Simulation summary

| compound | symmetry | system | functional | mean atomic volume [Å3/atom] | lab value |
|---|---|---|---|---|---|
| C (carbon) | Fd-3m, No. 227 | pressurized to 6 GPa | SCC-DFTB (tight binding) | 5.6 | C (Fd-3m) at ambient pressure: volume 5.67 Å³/atom (323 K, diffraction) |